First-principles data

compound & symmetry & experiment & theory & average volume per atom [Å³/atom] \\
\hline
BaPbS2 & R-3m & - & DFT-PBEsol & 28.8 \\
Ti2CoAuGe2 & Pmn21 & - & MACE-MPA-0 (machine-learned potential) & 15.4 \\
Si7Ge & #215 & - & GFN1-xTB (tight binding) & 22.3 \\
MoWSe4 & #8 & - & r2SCAN+D3(BJ) & 20.5 \\
In2PSb & #160 & - & SevenNet-0 (machine-learned potential) & 31.4 \\
Cs2Pb2BrCl5 & I4/mmm & - & DFT-PBEsol & 36.2 \\
Be2MgZn2O5 & Cm & - & DFT-PBEsol & 9.6 \\
Pt2Mo-type Ni2Mo & #71 & - & DFT-PBEsol & 11.9 \\
corundum-type diindium trioxide & - & volume 12.61 Å³/atom (diffraction) & DFT-PBE & 13.2 \\
GaIn4Sb5 & #44 & - & PET-MAD-S 1.6 (machine-learned potential) & 33.7 \\
In3P2As & #139 & - & DFT (r2SCAN) & 21.5 \\
TlAuSe2 & #119 & - & DFT (r2SCAN) & 25.9 \\
CoMoSi & #216 & - & DFT-PBE & 14.2 \\
Si2GeSn & #156 & - & DFT (r2SCAN) & 24.2 \\
marcasite-type RuSb2 & Pnnm & volume 21.05 Å³/atom (diffraction) & DFT-PBEsol & 21.0 \\
lanthanum ditelluride & #28 & LaTe2 (P4/nmm): volume 31.74 Å³/atom (diffraction) & DFT-PBEsol & 30.8 \\
Mo3WSSe7 & #8 & - & PBE+D3(BJ) & 19.4 \\
Ga3AlSb4 & #215 & - & PET-OMat-S (machine-learned potential) & 30.1 \\
AgCuBr2 & #160 & - & DFT-PBEsol & 24.9 \\
Cr2Nb2CN & #99 & - & SevenNet-l3i5 (machine-learned potential) & 11.6 \\
In4TeSe2S & #6 & - & PBEsol+D3(BJ) & 29.1 \\
MnCdV2O7 & C2 & - & DFT-PBE & 13.6 \\
NbTaO5 & #8 & - & PET-OMat-S (machine-learned potential) & 14.4 \\
WSeTe & #160 & - & r2SCAN+D3(BJ) & 22.9 \\